Computed values

Pb3Sn2SSe4(100) slab in No. 139, slab thickness = 6.4 Å
functional: HSEsol
remark: doubtful
workfunction: 4.14 eV

CaCo4In6(001) slab in No. 121, slab thickness = 9.5 Å
functional: SevenNet-0 (machine-learned potential)
surface energy σ: 0.80 J m-2

half-Heusler ZrPdGe(110) slab, slab thickness = 4.3 Å
functional: DFT-LDA
remark: doubtful: it includes the strain energy of another functional's geometry
surface energy σ: 1.95 J m-2

WMo2SnS8 in P-6m2, neutral S-on-Mo antisite, 48-atom cell, from the pure elements
functional: r²SCAN+D3(BJ)
energy of formation: 6.47 eV

L10 NiFe
functional: HSE06 hybrid DFT
density of states N(E) averaged over approximately E_F ± 0.4 eV: 0.528 states/eV per atom
spin polarization around the Fermi energy: -62.64 %
maximum local spin moment: 3.257 μB
expt.: NiFe (alloy, Fm-3m): ordered moment 2.6 μB (for Fe, neutron diffuse scattering)

MgCd3Hg4Te8 in No. 6, neutral V_Te defect (site 6 of 8), supercell of 32 atoms
functional: r2SCAN meta-GGA
computed widest gap in the density of states around E_F: 0.807 eV
computed HOMO-LUMO gap: 0.807 eV

YInSe3 in R-3, neutral In vacancy, 30-atom cell
functional: DFT (PBEsol)
remark: doubtful: the moment doesn't fit the electron count, so bands are partly filled on this k-mesh
net spin magnetization integrated over the cell: 1.875 μB
maximum local spin moment: 0.213 μB

Cd2Zn2Se3Te in No. 8, As_Se defect (site 1 of 6), 1 out of 12
functional: r2SCAN meta-GGA
substitutional energy: 2.03 eV

Cu2CdSiS3Se in No. 8, As_S defect (site 1 of 2), 1 out of 12
functional: HSE06 hybrid DFT
computed widest gap in the density of states around E_F: 1.407 eV
computed HOMO-LUMO gap: 0.000 eV

Sr4In2Au6Sn7Ge in I-42m
functional: PET-OMAD-S (machine-learned potential)
remark: doubtful: the cell and its end members may not have kept one structure
E_mix (ref. Sr2InAu3Sn4 and Sr2InAu3Ge4, both P-4m2): 8.557 meV/atom

Tl3CdSb in No. 11
functional: DFT (PBEsol)
density of states N(E) averaged over approximately E_F ± 0.4 eV: 0.431 states/eV per atom
highest Γ-point phonon frequency of the simulation cell: 90.77 cm-1

BaSrCu3O5 in Amm2
functional: rev-vdW-DF2
remark: doubtful: it includes the strain energy of another functional's geometry
E_mix (ref. Sr2Cu3O5 and Ba2Cu3O5, both Cmmm): 11.99 meV/atom

PtCuAl3(11-20) slab in No. 156, slab thickness = 6.3 Å
functional: DFT (PBEsol)
density of states N(E) averaged over approximately E_F ± 0.2 eV: 0.335 states/eV per atom

stannite Cu2ZnGeS4 in I-42m, Bi substituting for Cu, 1 in 10
functional: r²SCAN+D3(BJ)-ATM+SOC
remark: doubtful: it includes the strain energy of another functional's geometry
substitutional energy: 3.88 eV

Sc2Cu3 in No. 139
functional: DFT (PBEsol)
mean atomic volume: 15.4 A^3/atom

PbMgAsO4Cl in No. 15
functional: HSE06 hybrid DFT
average electron effective mass: 1.90 mₑ

filled skutterudite LaOs4As12, neutral V_Os defect, supercell of 34 atoms
functional: r2SCAN meta-GGA
average nearest-neighbor outward relaxation at the defect site: -0.014 angstrom
maximum atomic displacement in the host lattice: 0.032 angstrom

BaSrCrO4(010) slab in No. 11, slab thickness = 5.8 Å
functional: r2SCAN meta-GGA
magnetic moment per atom: 0.29 μ_B/atom

La2Au in No. 62, Ni_Au defect, 1 out of 8
functional: r²SCAN+rVV10
density of states N(E) averaged over approximately E_F ± 0.4 eV: 0.893 states/eV per atom

PtAgCu3 in No. 107, neutral V_Pt defect, 45-atom simulation cell, with respect to the elemental phases
functional: r²SCAN+D3(BJ)
energy of formation: 1.66 eV

ordered Hf0.5Zr2.5C2 in No. 12
functional: DFT (PBEsol)
computed energy band gap: 0.00 eV

In3GaAl3N7 in No. 160
functional: vdW-DF3-opt2
computed widest gap in the density of states around E_F: 0.459 eV
computed HOMO-LUMO gap: 0.459 eV

Fe5Si(10-10) slab in No. 164, slab thickness = 13.6 Å
functional: EV93
magnetic moment per atom: 1.83 μ_B/atom

Li4Ba4Bi3Sb in No. 107
functional: SevenNet-0 (machine-learned potential)
formation energy per atom: -0.91 eV/atom